First-principles data

NaIO3 (space group R3c) was studied in r2SCAN meta-GGA, where its rigidity modulus equals 21 GPa and its Young's modulus E equals 52 GPa.
Cd4SiAs4 (space group P-42_1c, No. 114) was studied in r2SCAN+rVV10, where its rigidity modulus equals 19 GPa and its Young's modulus E equals 53 GPa.
Within r2SCAN meta-GGA, BeZrB (space group P6_3/mmc, No. 194) is found to have a rigidity modulus of 158 GPa and a Young's modulus E of 365 GPa.
CuLa2Ge3 (space group P-6m2, No. 187) was studied in r2SCAN meta-GGA, where its rigidity modulus equals 38 GPa and its Young's modulus E equals 97 GPa.
Mn5Si3-type Y5Si3 was studied in r2SCAN meta-GGA, where its rigidity modulus equals 57 GPa and its Young's modulus E equals 136 GPa.
CdAgPtRhMg4 (space group P4/mmm, No. 123) was studied in r2SCAN meta-GGA, where its rigidity modulus equals 33 GPa and its Young's modulus E equals 89 GPa.
Within DFT (PBEsol), monoclinic cobalt monogermanide is found to have a rigidity modulus of 93 GPa and a Young's modulus E of 237 GPa.
Within r2SCAN meta-GGA, Ir2Sc6O (space group P2_1/c, No. 14) is found to have a rigidity modulus of 35 GPa and a Young's modulus E of 94 GPa.
Within r2SCAN+rVV10, CuAg4I5 (space group P-1, No. 2) is found to have a rigidity modulus of 7 GPa and a Young's modulus E of 18 GPa.
Within r2SCAN+U, hafnium pyrovanadate (HfV2O7) (space group Pa-3, No. 205) is found to have a rigidity modulus of 34 GPa and a Young's modulus E of 89 GPa. As measured, HfV2O7 (Pa-3) has a Young's modulus of 73 GPa (film, nanoindentation).
Within r2SCAN+rVV10, copper antimony ditelluride (CuSbTe2) (space group C2/m, No. 12) is found to have a rigidity modulus of 21 GPa and a Young's modulus E of 51 GPa.
IrOsRe2 (space group Pmm2, No. 25) was studied in r2SCAN meta-GGA, where its rigidity modulus equals 257 GPa and its Young's modulus E equals 637 GPa.
Mo2MnB2 (space group P4/mbm) was studied in r2SCAN meta-GGA, where its rigidity modulus equals 191 GPa and its Young's modulus E equals 467 GPa.
Within r2SCAN+U, FeSbP4O14 (space group Pna2_1, No. 33) is found to have a rigidity modulus of 57 GPa and a Young's modulus E of 131 GPa.
Within r2SCAN+U, chromium(III) oxide (Cr2O3) (space group Pbcn, No. 60) is found to have a rigidity modulus of 127 GPa and a Young's modulus E of 323 GPa. As measured, Cr2O3 (R-3c) has a Young's modulus of 276 GPa (probably elevated). As measured, Cr2O3 (α-Al2O3 type (trigonal), R-3c) has a shear modulus of 123.2 GPa (single crystal, 293 K, Hill average, ultrasonic pulse).
Within DFT (PBEsol), Hf3NH2 (space group R-3m, No. 166) is found to have a rigidity modulus of 86 GPa and a Young's modulus E of 222 GPa.